With LDA, we obtain for HfSnO4 in Pmmm (same cell size and shape as HfTiO4) a mh* (harmonic average over directions) of 1.552 m_0.
With rigid-ion Morse (force field), we obtain for CrFe3O6 in R3 (-1% equibiaxial strain in (0001)) a strain-induced change in total energy of 2.455 meV per atom and an avg. in-plane stress (+ = tension) of -4.140 GPa.
With PBEsol, we obtain for CuAu-ordered copper indium disulfide in P-4m2 (ε = +2% along [100], all other strain components zero) a lowest zone-center optical phonon frequency (negative if imaginary) of 65.97 cm^-1.
With rev-vdW-DF2, we obtain for α-tin(II) selenide (remark: doubtful) a theoretical lowest direct bandgap of 0.691 eV. Experiment gives SnSe (Pnma) a smallest direct gap of 1.05 eV (orthorhombic layered Pmcn, 300 K, polarised white-light reflection/transmission).